DFT results

[HSE06] Bi3B7O12 (P-1): calculated minimum direct band gap = 1.32 eV, calculated energy gap including spin-orbit interaction = 0.49 eV, calculated direct gap Eg,dir with spin-orbit coupling included = 0.50 eV
[HSE06] Ni15O16 (R-3m): calculated minimum direct band gap = 1.67 eV
[r²SCAN+rVV10] CsLiI2 (Cmc21): calculated minimum direct band gap = 4.57 eV, calculated energy gap including spin-orbit interaction = 4.32 eV
[HSE06] CsGaSn2F8 (P-1): calculated minimum direct band gap = 4.29 eV, calculated energy gap including spin-orbit interaction = 4.01 eV, calculated direct gap Eg,dir with spin-orbit coupling included = 4.28 eV
[HSE06] Li3ClF2 (Immm): calculated minimum direct band gap = 8.30 eV, calculated energy gap including spin-orbit interaction = 8.16 eV
[HSE06] C10H9N3O2S2 (P-1): calculated minimum direct band gap = 2.31 eV, calculated energy gap including spin-orbit interaction = 2.30 eV
[HSE06] half-Heusler HfIrAs (F-43m): calculated minimum direct band gap = 0.15 eV, calculated energy gap including spin-orbit interaction = 0.00 eV
[HSE06] K3BaCe2O6 (C2/m): calculated minimum direct band gap = 0.61 eV
[HSE06] magnesium aluminate (R3m): calculated minimum direct band gap = 6.26 eV, calculated energy gap including spin-orbit interaction = 6.25 eV
[HSE06] CaPuTiO6 (P-31c): calculated minimum direct band gap = 2.57 eV
[HSE06] Li2HgCdF6 (Cm): calculated minimum direct band gap = 4.48 eV, calculated energy gap including spin-orbit interaction = 4.35 eV, calculated direct gap Eg,dir with spin-orbit coupling included = 4.41 eV
[HSE06] NH4MnBr3 (P63): calculated minimum direct band gap = 4.70 eV
[HSE06] TlFeCl4 (P21/m): calculated minimum direct band gap = 3.11 eV, calculated energy gap including spin-orbit interaction = 3.04 eV
[HSE06] CFTS (I-42m): calculated minimum direct band gap = 1.52 eV, calculated energy gap including spin-orbit interaction = 1.51 eV; vs observed: band gap = 1.39 eV (tetragonal stannite, powder, UV-Vis-NIR absorption), optical gap = 1.33 eV (powder, solvothermal spheres 0.4-0.6 um, approximate value)
[r²SCAN+rVV10] C23H16 (P-1): calculated minimum direct band gap = 2.92 eV
[r²SCAN+U] Tl2Fe(SO4)2·6H2O (P21/c): calculated minimum direct band gap = 3.34 eV, calculated energy gap including spin-orbit interaction = 3.04 eV
[r²SCAN+rVV10] C14H13AuClN3 (P-1): calculated minimum direct band gap = 3.40 eV, calculated energy gap including spin-orbit interaction = 3.16 eV
[HSE06] Na2CaCdSb2 (Pmc21): calculated minimum direct band gap = 1.02 eV, calculated energy gap including spin-orbit interaction = 0.79 eV, calculated direct gap Eg,dir with spin-orbit coupling included = 0.79 eV
[HSE06] Sr2YSbO6 (R-3): calculated minimum direct band gap = 5.89 eV, calculated energy gap including spin-orbit interaction = 5.73 eV, calculated direct gap Eg,dir with spin-orbit coupling included = 5.89 eV
[HSE06] KFeRhSe3 (P-1): calculated minimum direct band gap = 1.61 eV
[HSE06] Ba2MnSbO6 (I4/mmm): calculated minimum direct band gap = 2.43 eV, calculated energy gap including spin-orbit interaction = 1.69 eV
[r²SCAN+rVV10] CoTeBr (R3m): calculated minimum direct band gap = 1.19 eV, calculated energy gap including spin-orbit interaction = 0.76 eV
[r²SCAN+rVV10] BaPb2O2S (P21/m): calculated minimum direct band gap = 2.73 eV, calculated energy gap including spin-orbit interaction = 2.44 eV
[r²SCAN+rVV10] RbSrAs (P4/nmm): calculated minimum direct band gap = 1.42 eV
[HSE06] GdScCCl2 (P3m1): calculated minimum direct band gap = 1.56 eV
[HSE06] SrCl6F2 (P-1): calculated minimum direct band gap = 3.06 eV, calculated energy gap including spin-orbit interaction = 3.03 eV
[r²SCAN+rVV10] C6H7BrN2O2 (Fdd2): calculated minimum direct band gap = 2.29 eV
[r²SCAN+rVV10] Na2AcScTe4 (P2/m): calculated minimum direct band gap = 1.37 eV, calculated energy gap including spin-orbit interaction = 1.10 eV
[HSE06] Ca4SiBr4 (C2/m): calculated minimum direct band gap = 1.07 eV, calculated energy gap including spin-orbit interaction = 0.97 eV
[HSE06] Tl2CuHgBr6 (C2/m): calculated minimum direct band gap = 1.91 eV, calculated energy gap including spin-orbit interaction = 1.86 eV
[HSE06] TlAlPo2 (I4/mcm): calculated minimum direct band gap = 0.58 eV, calculated energy gap including spin-orbit interaction = 0.15 eV, calculated direct gap Eg,dir with spin-orbit coupling included = 0.33 eV
[HSE06] Ba2FeTiO6 (Fm-3m): calculated minimum direct band gap = 1.81 eV